First-principles data

Q: What does r2SCAN+rVV10 give for CoSbS (space group P213)?
A: The total magnetic moment per atom is 0.00 Bohr magnetons per atom.

Task: estimate the r2SCAN+rVV10 result for Cs2Zn3TeS3 (space group Cc, no. 9).
Answer: calculated direct band gap 3.10 eV

Task: estimate the r2SCAN+U result for angelellite (Fe4O3(AsO4)2).
Answer: V/N 11.2 A^3/atom
As measured, it has a volume of 11.08 Å³/atom (diffraction).

Task: estimate the HSE result for Sr2La2N3Cl (space group R-3m) (no spin).
Answer: formation energy -1.41 eV/atom

Task: estimate the r²SCAN result for ReBeP (space group I4mm).
Answer: calculated density 11.09 g/cc, energy relative to the most stable decomposition products 7 meV atom⁻¹, cohesive energy 5.32 eV/atom and density of states at the Fermi level 0.08 per eV per atom

Task: estimate the HSEsol result for Mg3Ti2O7 (space group P-1, no. 2).
Answer: calculated direct band gap 5.02 eV, calculated density 3.56 g/cc and energy relative to the most stable decomposition products 64 meV atom⁻¹

Task: estimate the r²SCAN result for Ba2Pb2Al2O7 (space group P-3, no. 147).
Answer: V/N 16.9 A^3/atom

Q: What does r2SCAN+rVV10 give for CsLiBe2O3 (space group Cm)?
A: The formation energy is -2.40 eV/atom.